Au2TiF6 (No. 162) by LDA -> lowest optical phonon at the zone centre (negative if imaginary) 17.08 cm⁻¹
Co5PtAl6 (No. 65) by PET-OMat-S (machine-learned potential) -> volume 12 Å³/atom
HfAlGe (No. 63) by PBEsol -> volume 17 Å³/atom
Ti3TaC3 (No. 63) by PET-MAD-S 1.6 (machine-learned potential) -> volume 12 Å³/atom
LiO4Cl (No. 137) by PBE0@PBE -> calculated smallest direct gap 8.374 eV
Pd3ZnO6 (No. 65) by PET-OMAD-S (machine-learned potential) -> volume 11 Å³/atom
C3H12GaN (No. 160), at 8 GPa by r²SCAN+D3(BJ) -> volume 7 Å³/atom; vs expt.: C3H12GaN (R3m) at ambient pressure: volume 9.78 Å³/atom (150 K, diffraction)
Au2CO3 (P21/m) by sX-LDA -> calculated smallest direct gap 2.517 eV
Ga2Al2NAs3 (P-4m2), +1.5% biaxial strain in the (001) plane by r²SCAN -> strain normal to the (001) plane -1.449 %
BaSrScTiO6 (No. 216) by PBEsol -> formation energy -3.1 eV/atom
PdSe2Br6 (No. 2) by SCAN+rVV10 -> mean electron effective mass 1.50 m_e
Rb5AuO2Se (No. 123) by evGW0@r²SCAN -> calculated smallest direct gap 2.780 eV